Calculated properties

When Cs2PdF4 (space group P4_2/mnm) is calculated with r2SCAN+rVV10, the shear modulus is 8 GPa and the Young's modulus is 20 GPa.
When Rb2LiTaO4 (space group P2/c) is calculated with r2SCAN+rVV10, the formation energy is -2.4 eV per atom.
When rubidium tin bromide (space group Pnma) is calculated with HSE06, the theoretical least direct gap is 1.56 eV and the theoretical band gap with spin-orbit coupling is 1.34 eV.
We ran r²SCAN on Co3MnFeSe4 (space group P-42m) and found that its theoretical band gap is 0.0 eV.
We ran r²SCAN on TaFeB3 (space group Cmcm) and found that its magnetic moment is 0.0 μB per atom.
We ran PBE on BaNiCrF7 (space group Imma) and found that its volume is 15 Å³ per atom.
When LiMg2InTe4 (space group Pc) is calculated with r2SCAN+rVV10, the density is 4.27 g/cm³, the energy above competing phases is 6 meV/atom and the cohesive energy is 3.12 eV/atom.
When SrUAu6Si2 (space group P4mm) is calculated with PBE, the magnetic moment is 0.0 μB per atom.
When Y4BiO4Br (space group Cmme) is calculated with r²SCAN, the density is 6.06 g/cm³ and the cohesive energy is 6.28 eV/atom.
We ran r²SCAN on SrLaCrO4 (space group I4mm) and found that its largest atomic moment is 2.28 μB, its magnetisation is 0.00 T and its lead of parallel spins over the best other order is -105 meV per magnetic atom. As measured, SrLaCrO4 (tetragonal K2NiF4-type layered perovskite, I4/mmm) has an ordered moment of 2.25 μB (single crystal, for Cr, 4 K, single-crystal neutron diffraction).
We ran PBE on B2 rhodium aluminide and found that its formation energy is -1.1 eV per atom. Experiment gives it a formation enthalpy of -212.7 kJ/mol, or -1.102 eV/atom (powder, direct synthesis calorimetry).
We ran r2SCAN+U on MnWMoO7 (space group R3) and found that its volume is 20 Å³ per atom.
We ran r²SCAN on ScHfOs2Ir6 (space group Amm2) and found that its volume is 15 Å³ per atom.
When KVN2 (space group P4/nmm) is calculated with r2SCAN+rVV10, the volume is 14 Å³ per atom.
When Pb2Sb2Te5 (space group P-3m1) is calculated with r²SCAN, the density is 6.76 g/cm³, the energy above competing phases is 60 meV/atom, the cohesive energy is 2.69 eV/atom and the states at Fermi level is 0.09 per eV per atom.
When FeSbO3 (space group R-3) is calculated with r2SCAN+rVV10, the volume is 15 Å³ per atom.
We ran HSE06 on 3R-niobium diselenide (space group R3m) and found that its theoretical band gap is 0.0 eV. In experiments on NbSe2 (P63/mmc), the band gap is 0 eV (a metal, no gap).
When HfNi2Si2 (space group I4/mmm) is calculated with r²SCAN, the shear modulus is 86 GPa and the Young's modulus is 224 GPa.
We ran r2SCAN+rVV10 on CsPbCl3 (space group P-1) and found that its density is 4.38 g/cm³, its energy above competing phases is 35 meV/atom and its cohesive energy is 3.36 eV/atom. Experimentally, CsPbCl3 (cubic perovskite, Pm-3m) has a density of 4.168 g/cm³ (323 K, X-ray density).
When Cs2Li2TiSe4 (space group P4_2/mcm) is calculated with r2SCAN+rVV10, the bulk modulus is 21 GPa.
When ScRu2B2 (space group I4/mmm) is calculated with r²SCAN, the density is 6.64 g/cm³, the energy above competing phases is 233 meV/atom, the cohesive energy is 6.28 eV/atom and the states at Fermi level is 0.35 per eV per atom.
We ran r2SCAN+rVV10 on AgRhRuBr6 (space group Fdd2) and found that its magnetic moment is 0.0 μB per atom.
When Ni2Ga (space group Pnma) (spin-restricted) is calculated with PBE, the density is 8.74 g/cm³, the cohesive energy is 4.39 eV/atom and the states at Fermi level is 0.72 per eV per atom.
When BaMgGe (space group P-6m2) is calculated with r²SCAN, the volume is 31 Å³ per atom. Experiment gives BaMgGe (P4/nmm) a volume of 28.42 Å³/atom (diffraction).
We ran HSE06 on SrLaVO4 (space group I4mm) and found that its band gap by HSE06 is 1.98 eV.
When cesium nitrate (space group P6_3mc) is calculated with r2SCAN+rVV10, the bulk modulus is 16 GPa. In experiments on CsNO3 (P31), the bulk modulus is 19.2 GPa.
We ran r²SCAN on MgAuCl3 (space group Pnma) and found that its formation energy is -1.4 eV per atom.
When B1 lutetium monosulfide is calculated with r²SCAN, the density is 8.92 g/cm³, the energy above competing phases is -102 meV/atom, the cohesive energy is 5.71 eV/atom and the states at Fermi level is 0.41 per eV per atom.
We ran r2SCAN+rVV10 on RbBi2BrF6 (space group Cmmm) and found that its formation energy is -2.5 eV per atom.
When Tl2NiMn2O6 (space group R-3) is calculated with r2SCAN+rVV10, the volume is 15 Å³ per atom.
When HfGeCl8 (space group P-1) is calculated with HSEsol, the volume is 34 Å³ per atom.
When YSi3N5 (space group P21) is calculated with PBE, the formation energy is -1.0 eV per atom.